Simulation summary

Within DFT (PBE), half-Heusler CoTiSb (F-43m) is found to have a volume of 17.0 Å³/atom.
Within DFT (PBEsol), orthorhombic ScGdO₃ (Pnma) (+0.8% uniaxial strain parallel to [010]) is found to have a lattice constant a of 5.714 Å, a lattice constant b of 7.972 Å, a lattice constant c of 5.441 Å, a density of 6.705 g/cm³, a mean distance to the nearest neighbour of 2.121 Å and a shortest distance from Gd to its first shell of neighbours of 2.250 Å. Experiment gives ScGdO3 (orthorhombic perovskite, Pnma) a = 5.745, b = 7.931, c = 5.481 Å (Pnma setting, powder X-ray diffraction, on the paper's own axes). Experiment gives unstrained ScGdO3 (perovskite, Pnma) a density of 6.638 g/cm³ (from unit-cell volume).
Within DFT (PBEsol), tetragonal La₂S₂Te (I4/mmm) (at 4 GPa) is found to have a volume of 26.6 Å³/atom.
Within DFT (PBE), SrZrO3 (Imma) is found to have a formation energy of -3.30 eV/atom. Experimentally, SrZrO3 (Pnma) has a formation enthalpy of -3.6634 eV/atom (298 K).
Within DFT (PBE), orthorhombic Sn₂Ag₂Li₂Sb₃As (Fmm2) is found to have a longest distance from Li to its first shell of neighbours of 3.384 Å.
Pr (Fm-3m) was studied in DFT (PBEsol), where its magnetic moment equals 1.83 μB/atom.
Within PET-OMAD-S (machine-learned potential), orthorhombic MoW₃O₁₂ (Pmm2) (-2.4% uniaxial strain parallel to [010]) is found to have a volume of 13.8 Å³/atom.
Within DFT (PBE), orthorhombic NiPtCoFe (Pmmm) (under biaxial strain of +2% in the (001) plane) is found to have a magnetic moment of 1.44 μB/atom. When unstrained Fe0.25Co0.25Ni0.25Pt0.25 (alloy, Fm-3m) is measured, the saturation moment per atom is 1.456 μB (50 K, isothermal magnetization curve).
tetragonal Zr₂PbSnO₆ (P4/mmm) was studied in HSE06@PBE, where its computed band gap equals 3.11 eV.
trigonal HfTiCN (P3m1) was studied in DFT (PBEsol), where its resistivity times mean free path, ρλ (in the basal plane) equals 14.23 10⁻¹⁶ Ω m² and its resistivity times mean free path, ρλ (along c) equals 8.069 10⁻¹⁶ Ω m².
Within MACE-MPA-0 (machine-learned potential), tetragonal Ca₂SrPBi (P4/mmm) is found to have an elastic constant C44 of 0.59 GPa, a Poisson's ratio (Hill average) of 0.380, a longitudinal speed of sound in a polycrystal of 3.088 km/s, a transverse speed of sound in a polycrystal of 1.361 km/s and an elastic Debye temperature of 143.6 K.
Within MACE-MPA-0 (machine-learned potential), trigonal Al₂ZnSrAs (P3m1) is found to have a shear modulus (Hill average) of 8.71 GPa, a Young's modulus (Hill average) of 24.38 GPa, an elastic constant C11 of 59.70 GPa, an elastic constant C12 of 29.31 GPa, an elastic constant C13 of 29.74 GPa and an elastic constant C33 of 64.98 GPa.
Within DFT-LDA, monoclinic Ga₃In₃As₅Sb (Cm) (+0.75% uniaxial strain parallel to [010]) is found to have an energy relative to the unstrained cell of 0.419 meV/atom and a uniaxial stress, positive in tension of 0.667 GPa.
cubic Laves phase Al₂Sc (at 10 GPa) was studied in r2SCAN meta-GGA (remark: without LO-TO splitting), where its highest zone-center phonon equals 544 cm-1.
Within DFT (PBE), CsSrI3 (Pm-3m) is found to have a computed band gap of 3.62 eV.
Within optB86b-vdW, WTaSe3Te (P3m1) (-2.4% uniaxial strain along [11-20], other dimensions held) is found to have a density of states within about 0.2 eV of the Fermi level of 0.701 states/eV per atom.
monoclinic AlFeBi₂O₆ (C2/m) (at 2 GPa) was studied in PET-OMat-S (machine-learned potential), where its volume equals 11.8 Å³/atom.
cubic CoFeSr₂O₆ (Fm-3m) was studied in DFT-LDA, where its lattice constant a equals 7.474 Å, its density equals 6.141 g/cm³ and its mean distance to the nearest neighbour equals 2.020 Å.
Within DFT (PBEsol), orthorhombic Ge₃HfO₈ (Immm) (+1.5% uniaxial deformation along [010], cell otherwise fixed) (remark: doubtful) is found to have a computed smallest direct gap of 1.451 eV.
Within DFT (PBE), orthorhombic Ni₄Dy₂TmSi₄ (Immm) is found to have a formation energy of -0.78 eV/atom.
Within PET-OMAD-S (machine-learned potential), rhombohedral Zr₃Si₃N₈ (R3) is found to have a shear modulus (Hill average) of 75.69 GPa, a Young's modulus (Hill average) of 195.7 GPa, an elastic constant C11 of 253.9 GPa, an elastic constant C12 of 110.8 GPa, an elastic constant C13 of 88.15 GPa and an elastic constant C33 of 338.4 GPa.
trigonal Al₂GaAs₃ (P3m1) (under biaxial strain of -1.2% in the (0001) plane) was studied in r2SCAN meta-GGA (remark: without LO-TO splitting), where its highest zone-center phonon equals 383 cm-1.
Within DFT (PBEsol), β-HgCu₂I₄ (I-42m) (under biaxial strain of +2.4% in the (100) plane) is found to have a computed smallest direct gap of 0.552 eV. Measurements on HgCu2I4 (I-42m) find a band gap of 1.96 eV (film, optical measurement).
tetragonal AlLaSi (I4₁md) (under biaxial strain of +1% in the (001) plane) was studied in r2SCAN meta-GGA, where its volume equals 23.3 Å³/atom.
Ta2Ag (I4/mcm) (on the lattice of Ta2Ni) was studied in MS2, where its computed band gap equals 0.00 eV.
Within DFT (PBE), monoclinic MoHfSe₅ (Pm) (at 2.5 GPa) is found to have a volume of 26.3 Å³/atom.
orthorhombic Co₅Ir (Amm2) was studied in SevenNet-l3i5 (machine-learned potential), where its formation energy equals 0.01 eV/atom.
monoclinic GaIn₂P₃ (Cc) was studied in DFT (PBE), where its hole mass (harmonic mean over directions) equals 0.171 m_e, its shear modulus (Hill average) equals 34.93 GPa, its Young's modulus (Hill average) equals 88.31 GPa, its Poisson's ratio (Hill average) equals 0.264 and its Vickers hardness (empirical estimate) equals 5.275 GPa.
Within DFT-LDA, β-Ni₃Sb is found to have a density of states within about 0.2 eV of the Fermi level of 0.681 states/eV per atom and a mean Fermi velocity of 5.072 10⁵ m/s.
Ba2TiMoS6 (P-3m1) was studied in r2SCAN meta-GGA (remark: doubtful), where its spin polarisation near the Fermi level equals 65.99 % and its largest spin moment on one atom equals 0.702 μB.
Within optB88-vdW, monoclinic CrAgO₂ (C2/m) is found to have a magnetic moment of 0.00 μB/atom.
Within DFT (PBEsol), MnTe (P63/mmc) (remark: doubtful) is found to have a density of states within about 0.2 eV of the Fermi level of 0.162 states/eV per atom.